{"formula": "4H-SZn", "case": "neutral vacant Zn site (Va(Zn)) (site 2 of 2), +1.6% biaxial (0001) strain, 32-atom supercell, Zn-rich conditions", "xc": "PBEsol", "formation energy E_f [eV]": 4.11}
{"formula": "Ti3VSi2C2", "sg": "P3m1", "xc": "r2SCAN", "DOS near EF (about ±0.4 eV) [states/eV per atom]": 0.455}
{"formula": "ordered In0.5Ga0.5Sb", "sg": "P3m1, no. 156", "xc": "PET-OMat-S (machine-learned potential)", "average volume per atom [A^3/atom]": 33.4}
{"formula": "D019 SnTi3", "case": "(0001) facet, 4.7 Å thick layer", "xc": "RPBE", "remark": "doubtful: it includes the strain energy of another functional's geometry", "γ_surf [J m⁻²]": 1.43}
{"formula": "FPSrZn", "case": "(100)-oriented film, thickness: approx. 8 Å", "xc": "PBE", "calculated E_gap [eV]": 1.30}
{"formula": "TaNbN2", "sg": "Imm2", "case": "(100) surface, 7.3 Å film", "xc": "PBE", "DOS near EF (about ±0.2 eV) [states/eV per atom]": 0.518}
{"formula": "K2RbAu3Sb2", "sg": "R3m", "xc": "PET-MAD-S 1.6 (machine-learned potential)", "E_f [eV per atom]": -0.53}
{"formula": "MgPb2SeTe2", "sg": "I4mm, no. 107", "case": "(1 1 0) facet, 9.4 Å thick layer", "xc": "r2SCAN", "CBM depth below vacuum [eV]": 3.56}
{"formula": "Hf2Nb2S10Zr", "sg": "P1, no. 1", "case": "neutral vacant S site (Va(S)) (site 4 of 10), supercell size: 30 atoms, reference: pure elements", "xc": "PBE+D3(BJ)", "formation energy E_f [eV]": 2.79}
{"formula": "stishovite (SiO2)", "sg": "P42/mnm", "case": "(001) surface, 8.1 Å film", "xc": "HSE06@PBE", "calculated E_gap [eV]": 4.55, "experiment": "bulk SiO2 (P42/mnm): optical gap = 8.75 eV (single crystal, 290 K, optical absorption threshold)"}
{"formula": "ordered Si0.5Ge0.25Sn0.25", "sg": "P3m1, no. 156", "case": "neutral Si antisite on the Ge site (Si(Ge)), supercell size: 36 atoms, reference: pure elements", "xc": "r2SCAN", "remark": "doubtful: it includes the strain energy of another functional's geometry", "formation energy E_f [eV]": 0.17}
{"formula": "GeHfO4", "sg": "Cmmm, no. 65", "xc": "LDA", "bulk elastic modulus [GPa]": 250, "experiment": "GeHfO4 (I41/a): bulk modulus = 242 GPa (high-pressure angle-dispersive powder X-ray diffraction)"}
{"formula": "AlCu", "sg": "R-3m, no. 166", "case": "neutral Cu antisite on the Al site (Cu(Al)), 32 atoms per supercell", "xc": "PBE", "DOS near EF (about ±0.4 eV) [states/eV per atom]": 0.328}
{"formula": "BiSbS3", "sg": "P21/m", "case": "sheet, 1 layer", "xc": "optB88-vdW", "CBM depth below vacuum [eV]": 5.45}
{"formula": "Pt2Te3", "sg": "C2/m", "case": "neutral Pt interstitial, 30-atom cell, Pt-rich", "xc": "SCAN", "remark": "doubtful: it includes the strain energy of another functional's geometry", "formation energy E_f [eV]": 0.86}
{"formula": "Sb2SnTe4", "sg": "R-3m, no. 166", "case": "ultrathin sheet, 1 layer thick", "xc": "r2SCAN+rVV10", "electron band mass [m0]": 0.11}
{"formula": "AsBaFe2P", "sg": "I4mm, no. 107", "case": "(1 0 0) facet, 7.8 Å thick layer", "xc": "revPBE", "remark": "doubtful", "DOS near EF (about ±0.2 eV) [states/eV per atom]": 1.449}
{"formula": "4H-Ag", "sg": "P63/mmc", "case": "neutral Ag vacancy (site 2 of 2), 36-atom cell", "xc": "PBEsol", "remark": "doubtful", "DOS near EF (about ±0.4 eV) [states/eV per atom]": 0.292}
{"formula": "As2NaSn2", "sg": "R-3m, no. 166", "case": "(11-20) facet, 8.1 Å thick layer", "xc": "PBE", "E_vac − EF [eV]": 4.44}
{"formula": "ordered Hf2.5Zr0.5GaN", "sg": "Cm, no. 8", "xc": "r2SCAN", "DOS near EF (about ±0.4 eV) [states/eV per atom]": 0.454}
{"formula": "ordered LiGaSe1.5S0.5", "sg": "Cm, no. 8", "case": "(0 1 0) facet, 3.9 Å thick layer", "xc": "PBEsol", "γ_surf [J m⁻²]": 0.22}
{"formula": "CdMgO6Zn4", "sg": "P3, no. 143", "xc": "MACE-MPA-0 (machine-learned potential)", "bulk elastic modulus [GPa]": 115}
{"formula": "CrSi", "sg": "P2_13, no. 198", "case": "neutral H interstitial defect (H(i)), 32 atoms per supercell", "xc": "PW91", "DOS near EF (about ±0.4 eV) [states/eV per atom]": 0.968, "total spin moment ms of the cell [Bohr magnetons]": 0.009, "largest atomic spin magnetic moment [Bohr magnetons]": 0.001}
{"formula": "Fe2As", "sg": "P4/nmm", "case": "Pt substituting for Fe (12-fold site), 1 in 16", "xc": "PBEsol", "DOS near EF (about ±0.4 eV) [states/eV per atom]": 0.957, "spin polarisation of the electronic states near the Fermi level [%]": -50.99, "total spin moment ms of the cell [Bohr magnetons]": 23.47, "largest atomic spin magnetic moment [Bohr magnetons]": 2.216}